Simulation summary

At the rSCAN level, HgTe (space group F-43m, cubic) (+2% uniaxial strain parallel to [111]) shows a volume of 36.0 Å³ per atom. Measurements on unstrained HgTe (F-43m) find a volume of 33.70 Å³/atom (diffraction).

According to DFT (LDA), NbNiCuAl (space group P63mc) (on the lattice of ZrNiCuAl) has a theoretical E_gap of 0.00 eV.

At the MACE-MPA-0 (machine-learned potential) level, TeO3 (space group R-3c, rhombohedral) (+2% uniaxial strain parallel to [0001]) shows a volume of 12.2 Å³ per atom. Measurements on unstrained TeO3 (R-3c) find a volume of 11.35 Å³/atom (diffraction).

At the PET-OMat-S (machine-learned potential) level, YErC4 (space group Cmmm, orthorhombic) (lattice fixed to that of LaYC4) shows a lowest optical phonon frequency at Γ (imaginary shown as negative) of 51.67 cm^-1.

At the DFT-r2SCAN level, ordered Ga0.4Al0.6P0.6As0.4 (space group R3m, rhombohedral) (-0.5% equibiaxial strain in (0001)) shows a strain energy of 0.643 meV/atom and a mean in-plane normal stress in the tension-positive convention of -0.972 GPa.

According to DFT (LDA), IrNi4Zn5 (space group P4/mmm, tetragonal) has a theoretical E_gap of 0.00 eV.

According to DFT-r2SCAN, Cs2BiOF5 (space group I4mm) (remark: doubtful) has a direction-averaged hole mass mh (harmonic mean) of 3.571 m_0.

According to PBEsol on HSE06 bands with spin–orbit coupling, ordered Si0.5Ge0.5 (space group Fmmm, orthorhombic) (remark: doubtful) has an isotropic average of the electron mobility at T = 300 K of 5810 cm² V⁻¹ s⁻¹ and a hole mobility μh at 300 K (averaged over directions) of 1690 cm² V⁻¹ s⁻¹.

At the DFT-PBEsol level, LiGeP (space group P3m1, trigonal) shows a volume of 18.6 Å³ per atom.

At the DFT-PBEsol level, Rb2Na4Ag2S3O (space group Pm) (remark: doubtful: it relaxed to a cell whose proportions differ from the given one's by over 8%) shows a B0 of 17 GPa.

According to DFT-HSE06, Al4P3As (space group I-42m) (+2.4% uniaxial strain along [001]) has a theoretical E_gap of 2.01 eV.

According to DFT-r2SCAN, alpha-PbO2-type GeO2 (+0.75% equibiaxial strain in (001)) has a volume of 9.2 Å³ per atom. In the lab, unstrained GeO2 (P42/mnm) shows a volume of 9.20 Å³/atom (diffraction).